DFT-PBEsol run on CoCaO (P42/mmc) finished: density of states within about 0.4 eV of the Fermi level = 0.491 states/eV per atom, spin polarisation near the Fermi level = -84.11 %, largest spin moment on one atom = 1.097 μB
r2SCAN+rVV10 run on KSrBrI2 (Cmcm), neutral I vacancy, 30-atom cell finished: net spin moment of the cell = 1 μB, largest spin moment on one atom = 0.064 μB
DFT-r2SCAN run on Ba2Cd (I4/mmm), (110) surface, 17.8 Å film finished: surface energy = 0.39 J/m2
DFT-r2SCAN run on 2H-YCuO2 (P63/mmc), V substituting for Cu, 1 in 8 finished: calculated widest gap near the Fermi level = 0.381 eV, calculated gap between filled and empty levels = 0.276 eV; vs expt.: undoped YCuO2 (phase not stated): optical gap 3.5 eV
r2SCAN+rVV10 run on TlRbS (P3m1), point defect I_S, 1 out of 9 (remark: doubtful) finished: substitution energy = 0.52 eV
r2SCAN+D3(BJ)-ATM run on BaPt2P (I41/amd) finished: density of states within about 0.4 eV of the Fermi level = 0.340 states/eV per atom
DFT-HSE06 run on InLiF3 (P-1) (remark: doubtful: it includes the strain energy of another functional's geometry) finished: formation energy = -2.63 eV/atom
DFT-HSE06 run on Ag4CuIn (P3m1), (11-20) surface, 8.8 Å film finished: work function = 4.01 eV
DFT-r2SCAN run on SnCd2O4 (Pbam), point defect Ge_Sn, 1 out of 4 finished: calculated widest gap near the Fermi level = 1.165 eV, calculated gap between filled and empty levels = 1.165 eV
HSE06+D3(BJ) run on PtSn2TaSe8 (Pm) (remark: doubtful: it includes the strain energy of another functional's geometry) finished: formation energy = -0.49 eV/atom
DFT-r2SCAN run on AuV (P4/nmm), point defect Au_V×, supercell of 32 atoms, under vanadium-rich conditions finished: formation energy = 0.25 eV
r2SCAN+D3(BJ) run on Pt3TeS5 (Cm) finished: lattice constant a = 12.15 Å, lattice constant b = 3.628 Å, lattice constant c = 8.205 Å, density = 8.123 g/cm³, mean distance to the nearest neighbour = 2.413 Å, β of the conventional cell = 99.14 °
OFR2 run on IrTiSi (Pnma), point defect Sn_Ir, 1 out of 8 finished: density of states within about 0.4 eV of the Fermi level = 0.591 states/eV per atom
DFT-r2SCAN run on BaGeAs2 (I-42d) finished: hole mass (harmonic mean over directions) = 0.275 m_e
DFT-r2SCAN run on SnSc2As (R-3m), point defect Lu_Sc, 1 out of 14 finished: density of states within about 0.4 eV of the Fermi level = 0.353 states/eV per atom
DFT-HSE06 run on CdAl4Sb3AsSe (Pm) finished: mean electron effective mass = 0.15 m_e
r2SCAN+rVV10 run on SnGeS3 (P21/c), sheet, 2 layers finished: calculated smallest direct gap = 1.905 eV; vs expt.: bulk SnGeS3 (P21/c): band gap 2.23 eV
MACE-MPA-0 (machine-learned potential) run on Fe2Co3Pt (P-3m1), neutral Co vacancy (14-fold site), 36-atom cell, from the pure elements finished: formation energy = 1.48 eV
PET-MAD-S 1.6 (machine-learned potential) run on Zr3Nb2Ge3 (P63/mcm), neutral Nb vacancy, 32-atom cell, from the pure elements finished: formation energy = 2.20 eV
DFT-r2SCAN run on Na2CN2 (C2/m), (100) surface, d_slab = 7.1 Å finished: surface energy = 0.69 J/m2
EAM (force field) run on Cu5Ni2Co3 (P3m1) finished: bulk modulus = 145 GPa
DFT-PBEsol run on SnIn2Br2I2 (C2/m), (010) surface, d_slab = 10.8 Å finished: electron affinity = 4.22 eV
DFT-PBEsol run on PbAl15Cu8Ca2 (C2) finished: density of states within about 0.4 eV of the Fermi level = 0.259 states/eV per atom
DFT-PBEsol run on Co2Pt2NiAl, (010) film, about 7 Å thick (on the ordered crystal's own axes), with Fe for the outermost Al finished: work function = 4.99 eV